Simulation summary

Compound; Space group; System; Functional; Remark; Result; experiment
tetragonal CaO₇Sr₂Ti₂; I4mm, tetragonal; [001]–[110] shear strain: +2.25%; PBE; doubtful: the cells may differ in a second way, such as a distortion that only some of them made, so their differences needn't come from the stated change; CBM effective mass 0.65 m_0; -
GeSiO4; Cmmm; on the lattice of SnSiO4; PBEsol; -; minimum optical phonon frequency ω_min at the Γ point (imaginary modes negative) 166.4 1/cm; -
cubic cesium calcium hydride (CsCaH₃); Pm3̄m, cubic; +1% isotropic strain within the (111) plane; CHGNet 0.3.0 (machine-learned potential); -; "ΔE vs. the undeformed cell 0.339 meV per atom; ⟨σ_∥⟩ (tension positive) 0.351 GPa"; -
cinnabar cadmium telluride; -; with the lattice vectors of HgTe; r²SCAN; doubtful; "elastic tensor component C44 18.80 GPa; Poisson's ratio ν_H in the Hill approximation 0.302; speed of sound (longitudinal, polycrystalline) 3.179 km s⁻¹; polycrystalline transverse sound velocity 1.693 km s⁻¹; elastic Debye temperature θ_D 176.2 K"; unstrained CdTe (zincblende, F-43m): Poisson's ratio 0.41, longitudinal speed of sound 3.4 km/s (300 K), transverse speed of sound 1.7 km/s (300 K), Debye temperature 160 K (calorimetric, low-temperature limit)
hexagonal Co₃Ge₂; P6̄m2, hexagonal; -; PET-OMat-S (machine-learned potential); -; formation energy -0.10 eV per atom; -
L10 AuCu; P4/mmm; -2% biaxial strain in the (001) plane; PBE; doubtful: the k-mesh, or the interpolation on it, may be too coarse; "ΔE vs. the undeformed cell 3.538 meV per atom; ⟨σ_∥⟩ (tension positive) -1.757 GPa"; -
In2Ga3AlN6; P3m1; -; GFN1-xTB (tight binding); without LO-TO splitting; highest-frequency Γ mode without LO–TO splitting 537 1/cm; -
orthorhombic CaF₆Sr₂; Immm, orthorhombic; -; SevenNet-l3i5 (machine-learned potential); -; minimum optical phonon frequency ω_min at the Γ point (imaginary modes negative) 108.0 1/cm; -
Ga2PAs; Cm; -1.5% uniaxial strain along [100]; HSE06@PBE; -; calculated bandgap 1.57 eV; unstrained Ga2PAs (alloy, F-43m): band gap 2.0 eV (300 K)
cubic AuBiLi₂; F4̄3m, cubic; external pressure of 5 GPa; PBEsol; -; DOS within ~0.2 eV of E_F 0.111 states/eV per atom; -
CdZnO2; P3m1; +1.5% biaxial strain in the (10-10) plane; PBEsol+U; -; V/N 14.0 Å^3/atom; -
In2SeS; P63mc; at 1 GPa; PBE+D3(BJ); without LO-TO splitting; highest-frequency Γ mode without LO–TO splitting 276 1/cm; -
monoclinic MgO₂Zn; C2/m, monoclinic; -; r2SCAN+rVV10; -; CBM effective mass 0.29 m_0; -
monoclinic Al₂N₄SiZn; Pm, monoclinic; -; PBE; -; directional harmonic mean hole mass ⟨1/m_h*⟩⁻¹ 0.960 m_0; -
thortveitite-type Mn2P2O7; C2/m; -0.5% biaxial strain in the (100) plane; SevenNet-0 (machine-learned potential); -; V/N 11.9 Å^3/atom; unstrained Mn2P2O7 (C2/m): volume 11.45 Å³/atom (diffraction)
monoclinic Nb₃P₄Ta; C2/m, monoclinic; -; PBEsol; -; DOS within ~0.2 eV of E_F 0.706 states/eV per atom; -
trigonal Ge₅Sn₃; P3m1, trigonal; -1% uniaxial deformation along [11̄00]; PBE; -; average transverse strain 0.227 %; -
rhombohedral AlBi₂FeO₆; R3, rhombohedral; +3% strain along the [0001] axis, no transverse cell relaxation; MACE-MPA-0 (machine-learned potential); not the ground state; "ΔE vs. the undeformed cell 5.360 meV per atom; σ (uniaxial, tension positive) 4.448 GPa"; -
FeTaS4; P-6m2; -; rev-vdW-DF2; -; "cell parameter a 3.247 Å; unit-cell parameter c 11.64 Å; ρ 5.704 g/cc; average nearest-neighbor distance ⟨d_NN⟩ 2.376 Å; distance from tantalum to the closest atom in its first coordination shell 2.460 Å; largest Ta–ligand distance in the first coordination shell 2.460 Å"; -
cubic lead titanate; -; -; revTPSS; -; V/N 12.3 Å^3/atom; PbTiO3 (P4mm): volume 12.67 Å³/atom (158 K, diffraction)
trigonal gallium(III) sulfide (Ga₂S₃); P3̄m1, trigonal; with the lattice vectors of In₂S₃; PBE0; -; calculated direct band gap 2.111 eV; unstrained Ga2S3 (Cc): band gap 3.2 eV
AsBiSe₂Te; -; two-dimensional structure, biaxial in-plane strain ε = +1%; PBE; doubtful; electron affinity 5.09 eV; -
monoclinic GaN₄Sc₃; P2₁/m, monoclinic; -; PBEsol; -; CBM effective mass 0.31 m_0; -
hexagonal N₂O₇Si; P6₃/m, hexagonal; -; LDA; doubtful; DOS within ~0.4 eV of E_F 0.392 states/eV per atom; -